When Ga₅AlCu₂La₂ [No. 38] is calculated with DFT-PBEsol, the cell volume per atom is 18.7 Å³/atom.
When Cu₃Ag₅ [No. 107] is calculated with DFT-r2SCAN, the cell volume per atom is 15.1 Å³/atom.
We ran DFT-HSE06 on the (110) face of SnZnCoRh [No. 216] (slab thickness = 6.4 Å) and found that its electronic density of states near the Fermi level (within about 0.2 eV) is 0.282 states/eV per atom and its maximum spin magnetic moment on a single atom is 1.915 Bohr magnetons.
When SnAg₃ [No. 194] is calculated with DFT-HSE06 (remark: doubtful: it includes the strain energy of another functional's geometry), the formation energy per atom is -0.02 eV per atom. Measurements on SnAg3 (Pmmn) find a formation enthalpy of -18.76 kJ/mol (298.15 K, solid-state EMF at 327-427 K).